Computed values

Ta₂CoB₂ in P4/mbm, No. 127, double counting: fixed, bands: pbesol, kelvin: 600 by PBEsol+DMFT at 600 K with a fixed double counting, paramagnetic => E_g (DMFT, paramagnetic) 0.0 eV, DMFT mass renormalization 2.37, DMFT-calculated electronic heat capacity coefficient per f.u. 43.0 mJ/(mol K²), largest long-lived local moment along one axis in paramagnetic DMFT 0.92 μ_B, largest equal-time local moment ⟨m_z²⟩^(1/2) from dynamical mean-field theory (DMFT) 1.62 μ_B
Dy4CoAl in F-43m by PBEsol+DMFT at 600 K with a fixed double counting, paramagnetic (remark: 4f levels left out; 4f moments left out) => E_g (DMFT, paramagnetic) 0.0 eV, DMFT mass renormalization 1.05, DMFT-calculated electronic heat capacity coefficient per f.u. 10.9 mJ/(mol K²), largest equal-time local moment ⟨m_z²⟩^(1/2) from dynamical mean-field theory (DMFT) 1.41 μ_B, largest long-lived local moment along one axis in paramagnetic DMFT 0.10 μ_B
V₂InC in P6₃/mmc, No. 194 by r2SCAN+DMFT at 600 K with a fixed double counting, paramagnetic => E_g (DMFT, paramagnetic) 0.0 eV, DMFT mass renormalization 1.20, DMFT-calculated electronic heat capacity coefficient per f.u. 6.6 mJ/(mol K²), largest equal-time local moment ⟨m_z²⟩^(1/2) from dynamical mean-field theory (DMFT) 1.80 μ_B, largest long-lived local moment along one axis in paramagnetic DMFT 0.20 μ_B
YNi5Zn7 in Imm2 by r2SCAN+DMFT at 600 K with a fixed double counting, paramagnetic => E_g (DMFT, paramagnetic) 0.0 eV, DMFT mass renormalization 1.18, DMFT-calculated electronic heat capacity coefficient per f.u. 16.5 mJ/(mol K²), largest equal-time local moment ⟨m_z²⟩^(1/2) from dynamical mean-field theory (DMFT) 0.95 μ_B, largest long-lived local moment along one axis in paramagnetic DMFT 0.06 μ_B
Ca₃Pd₂₀Ge₆ in Fm3̄m, No. 225 by PBEsol+DMFT at 600 K with a fixed double counting, paramagnetic => E_g (DMFT, paramagnetic) 0.0 eV, DMFT mass renormalization 1.00, DMFT-calculated electronic heat capacity coefficient per f.u. 15.9 mJ/(mol K²), instantaneous local moment from dynamical mean-field theory 0.661 μ_B, DMFT local moment m_loc on long timescales 0.00 μ_B
NiFeS₄ in P2₁/c, No. 14 by r2SCAN+DMFT at 600 K with a fixed double counting, paramagnetic => E_g (DMFT, paramagnetic) 0.0 eV, largest equal-time local moment ⟨m_z²⟩^(1/2) from dynamical mean-field theory (DMFT) 1.33 μ_B, largest long-lived local moment along one axis in paramagnetic DMFT 0.69 μ_B
Ba₃Ru₂O₇ in I4/mmm, No. 139, j: 0.31, double counting: following, bands: pbesol, kelvin: 600 by PBEsol+DMFT at 600 K with J = 0.31 eV, paramagnetic => E_g (DMFT, paramagnetic) 0.0 eV, DMFT mass renormalization 1.73, DMFT-calculated electronic heat capacity coefficient per f.u. 46.7 mJ/(mol K²), largest long-lived local moment along one axis in paramagnetic DMFT 0.76 μ_B, largest equal-time local moment ⟨m_z²⟩^(1/2) from dynamical mean-field theory (DMFT) 1.617 μ_B
ZrNi₂Al₅ in I4/mmm, No. 139 by PBEsol+DMFT at 600 K with a fixed double counting, paramagnetic => E_g (DMFT, paramagnetic) 0.0 eV, DMFT mass renormalization 1.10, DMFT-calculated electronic heat capacity coefficient per f.u. 6.2 mJ/(mol K²), largest equal-time local moment ⟨m_z²⟩^(1/2) from dynamical mean-field theory (DMFT) 0.93 μ_B, largest long-lived local moment along one axis in paramagnetic DMFT 0.03 μ_B
Sc2V2C3 in P4/mmm, double counting: fixed, bands: r2scan, kelvin: 600 by r2SCAN+DMFT at 600 K with a fixed double counting, paramagnetic => E_g (DMFT, paramagnetic) 0.0 eV, DMFT mass renormalization 1.20, DMFT local moment m_loc on long timescales 0.20 μ_B, instantaneous local moment from dynamical mean-field theory 1.814 μ_B
Ti₃Nb₂Mo in P2₁/m, No. 11 by PBEsol+DMFT at 600 K with a fixed double counting, paramagnetic => E_g (DMFT, paramagnetic) 0.0 eV, DMFT mass renormalization 1.14, DMFT-calculated electronic heat capacity coefficient per f.u. 19.1 mJ/(mol K²), largest equal-time local moment ⟨m_z²⟩^(1/2) from dynamical mean-field theory (DMFT) 1.76 μ_B, largest long-lived local moment along one axis in paramagnetic DMFT 0.20 μ_B
V₂SiC in P6₃/mmc, No. 194 by PBEsol+DMFT at 600 K with a fixed double counting, paramagnetic => E_g (DMFT, paramagnetic) 0.0 eV, DMFT mass renormalization 1.19, DMFT-calculated electronic heat capacity coefficient per f.u. 6.5 mJ/(mol K²), largest equal-time local moment ⟨m_z²⟩^(1/2) from dynamical mean-field theory (DMFT) 1.77 μ_B, largest long-lived local moment along one axis in paramagnetic DMFT 0.10 μ_B
HfCoGa in P6̄2m, No. 189 by r2SCAN+DMFT at 600 K with a fixed double counting, paramagnetic => E_g (DMFT, paramagnetic) 0.0 eV, DMFT mass renormalization 1.24, DMFT-calculated electronic heat capacity coefficient per f.u. 5.9 mJ/(mol K²), instantaneous local moment from dynamical mean-field theory 1.398 μ_B, DMFT local moment m_loc on long timescales 0.22 μ_B
TaCo₂B₂ in C2/m, No. 12, double counting: fixed, bands: r2scan, kelvin: 600 by r2SCAN+DMFT at 600 K with a fixed double counting, paramagnetic => E_g (DMFT, paramagnetic) 0.0 eV, DMFT mass renormalization 1.39, DMFT-calculated electronic heat capacity coefficient per f.u. 10.1 mJ/(mol K²), largest long-lived local moment along one axis in paramagnetic DMFT 0.28 μ_B, largest equal-time local moment ⟨m_z²⟩^(1/2) from dynamical mean-field theory (DMFT) 1.44 μ_B
Y₃Ni₆Al₂ in Im3̄m, No. 229 by PBEsol+DMFT at 600 K with a fixed double counting, paramagnetic => E_g (DMFT, paramagnetic) 0.0 eV, DMFT mass renormalization 1.14, DMFT-calculated electronic heat capacity coefficient per f.u. 17.0 mJ/(mol K²), largest equal-time local moment ⟨m_z²⟩^(1/2) from dynamical mean-field theory (DMFT) 1.00 μ_B, largest long-lived local moment along one axis in paramagnetic DMFT 0.04 μ_B
Nb₃Ga₂C in P4₁32, No. 213 by PBEsol+DMFT at 600 K with a fixed double counting, paramagnetic => E_g (DMFT, paramagnetic) 0.0 eV, DMFT mass renormalization 1.10, DMFT-calculated electronic heat capacity coefficient per f.u. 3.3 mJ/(mol K²), largest equal-time local moment ⟨m_z²⟩^(1/2) from dynamical mean-field theory (DMFT) 1.69 μ_B, largest long-lived local moment along one axis in paramagnetic DMFT 0.00 μ_B
Fe₅GaGe₂ in P2/c, No. 13, double counting: fixed, bands: pbesol, kelvin: 600 by PBEsol+DMFT at 600 K with a fixed double counting, paramagnetic => E_g (DMFT, paramagnetic) 0.0 eV, DMFT local moment m_loc on long timescales 2.41 μ_B, largest equal-time local moment ⟨m_z²⟩^(1/2) from dynamical mean-field theory (DMFT) 2.65 μ_B
Co₂Sn in Cmcm, No. 63 by PBEsol+DMFT at 600 K with a fixed double counting, paramagnetic => E_g (DMFT, paramagnetic) 0.0 eV, DMFT mass renormalization 2.15, DMFT-calculated electronic heat capacity coefficient per f.u. 31.8 mJ/(mol K²), largest equal-time local moment ⟨m_z²⟩^(1/2) from dynamical mean-field theory (DMFT) 1.58 μ_B, largest long-lived local moment along one axis in paramagnetic DMFT 0.90 μ_B
Ti3NbC2 in R-3m by PBEsol+DMFT at 600 K with a fixed double counting, paramagnetic => E_g (DMFT, paramagnetic) 0.0 eV, DMFT mass renormalization 1.14, DMFT-calculated electronic heat capacity coefficient per f.u. 11.4 mJ/(mol K²), largest equal-time local moment ⟨m_z²⟩^(1/2) from dynamical mean-field theory (DMFT) 1.70 μ_B, largest long-lived local moment along one axis in paramagnetic DMFT 0.09 μ_B
Fe₇Ni₅ in P4/mmm, No. 123, u: 6.6, double counting: fixed, bands: pbesol, kelvin: 600 by PBEsol+DMFT at 600 K with U = 6.6 eV and a fixed double counting, paramagnetic => E_g (DMFT, paramagnetic) 0.0 eV, largest long-lived local moment along one axis in paramagnetic DMFT 2.19 μ_B, largest equal-time local moment ⟨m_z²⟩^(1/2) from dynamical mean-field theory (DMFT) 2.56 μ_B
ScTiAs in P4/nmm, No. 129 by r2SCAN+DMFT at 600 K with a fixed double counting, paramagnetic => E_g (DMFT, paramagnetic) 0.0 eV, DMFT mass renormalization 1.13, instantaneous local moment from dynamical mean-field theory 1.626 μ_B
Heusler Co₂MnGa, u: 3.0, double counting: fixed, bands: pbesol, kelvin: 600 by PBEsol+DMFT at 600 K with U = 3 eV and a fixed double counting, paramagnetic => E_g (DMFT, paramagnetic) 0.0 eV, largest long-lived local moment along one axis in paramagnetic DMFT 3.10 μ_B, largest equal-time local moment ⟨m_z²⟩^(1/2) from dynamical mean-field theory (DMFT) 3.36 μ_B; vs experimental value: Co2MnGa (Fm-3m): band gap 0 eV (a metal, no gap)
Fe2Al3 in I4/mmm by PBEsol+DMFT at 600 K with a fixed double counting, paramagnetic => E_g (DMFT, paramagnetic) 0.0 eV, DMFT mass renormalization 1.47, DMFT-calculated electronic heat capacity coefficient per f.u. 19.4 mJ/(mol K²), largest equal-time local moment ⟨m_z²⟩^(1/2) from dynamical mean-field theory (DMFT) 1.65 μ_B, largest long-lived local moment along one axis in paramagnetic DMFT 0.33 μ_B
Mg₂Ru₂O₇ in I4₁22, No. 98, double counting: fixed, bands: pbesol, kelvin: 600 by PBEsol+DMFT at 600 K with a fixed double counting, paramagnetic => E_g (DMFT, paramagnetic) 0.0 eV, DMFT mass renormalization 1.57, DMFT-calculated electronic heat capacity coefficient per f.u. 26.9 mJ/(mol K²), largest long-lived local moment along one axis in paramagnetic DMFT 0.66 μ_B, largest equal-time local moment ⟨m_z²⟩^(1/2) from dynamical mean-field theory (DMFT) 1.82 μ_B
Mn₃Co₈Si₅ in Pm3̄m, No. 221, j: 0.3, double counting: fixed, bands: pbesol, kelvin: 600 by PBEsol+DMFT at 600 K with J = 0.3 eV and a fixed double counting, paramagnetic => E_g (DMFT, paramagnetic) 0.0 eV, largest long-lived local moment along one axis in paramagnetic DMFT 1.86 μ_B, largest equal-time local moment ⟨m_z²⟩^(1/2) from dynamical mean-field theory (DMFT) 2.40 μ_B
KMo3Te3 in P63/m by r2SCAN+DMFT at 600 K with a fixed double counting, paramagnetic => E_g (DMFT, paramagnetic) 0.0 eV, DMFT mass renormalization 1.09, DMFT-calculated electronic heat capacity coefficient per f.u. 2.2 mJ/(mol K²), instantaneous local moment from dynamical mean-field theory 1.704 μ_B, DMFT local moment m_loc on long timescales 0.04 μ_B
LaPd₃S₄ in Pm3̄n, No. 223 by PBEsol+DMFT at 600 K with a fixed double counting, paramagnetic => E_g (DMFT, paramagnetic) 0.0 eV, DMFT mass renormalization 1.12, DMFT-calculated electronic heat capacity coefficient per f.u. 10.0 mJ/(mol K²), largest equal-time local moment ⟨m_z²⟩^(1/2) from dynamical mean-field theory (DMFT) 0.83 μ_B, largest long-lived local moment along one axis in paramagnetic DMFT 0.10 μ_B
Mn3Ga2Al2 in Cmmm, double counting: fixed, bands: r2scan, kelvin: 600 by r2SCAN+DMFT at 600 K with a fixed double counting, paramagnetic => E_g (DMFT, paramagnetic) 0.0 eV, DMFT local moment m_loc on long timescales 2.53 μ_B, instantaneous local moment from dynamical mean-field theory 2.961 μ_B
V₇W₂Mo₂ in C2/m, No. 12 by r2SCAN+DMFT at 600 K with a fixed double counting, paramagnetic => E_g (DMFT, paramagnetic) 0.0 eV, DMFT mass renormalization 1.20, DMFT-calculated electronic heat capacity coefficient per f.u. 34.9 mJ/(mol K²), largest equal-time local moment ⟨m_z²⟩^(1/2) from dynamical mean-field theory (DMFT) 1.87 μ_B, largest long-lived local moment along one axis in paramagnetic DMFT 0.30 μ_B
Ti₂VC₃ in Immm, No. 71 by r2SCAN+DMFT at 600 K with a fixed double counting, paramagnetic => E_g (DMFT, paramagnetic) 0.0 eV, DMFT mass renormalization 1.13, DMFT-calculated electronic heat capacity coefficient per f.u. 5.1 mJ/(mol K²), largest equal-time local moment ⟨m_z²⟩^(1/2) from dynamical mean-field theory (DMFT) 1.70 μ_B, largest long-lived local moment along one axis in paramagnetic DMFT 0.13 μ_B
NaMn₃S₆ in P3̄m1, No. 164 by r2SCAN+DMFT at 600 K with a fixed double counting, paramagnetic => E_g (DMFT, paramagnetic) 0.0 eV, largest equal-time local moment ⟨m_z²⟩^(1/2) from dynamical mean-field theory (DMFT) 3.13 μ_B, DMFT local moment m_loc on long timescales 2.85 μ_B
Heusler Ni₂FeAl by r2SCAN+DMFT at 600 K with a fixed double counting, paramagnetic => E_g (DMFT, paramagnetic) 0.0 eV, instantaneous local moment from dynamical mean-field theory 2.615 μ_B, DMFT local moment m_loc on long timescales 2.36 μ_B
Sr₂Ru₃O₈ in C2/m, No. 12, double counting: fixed, bands: r2scan, kelvin: 600 by r2SCAN+DMFT at 600 K with a fixed double counting, paramagnetic => E_g (DMFT, paramagnetic) 0.0 eV, largest long-lived local moment along one axis in paramagnetic DMFT 1.13 μ_B, largest equal-time local moment ⟨m_z²⟩^(1/2) from dynamical mean-field theory (DMFT) 1.78 μ_B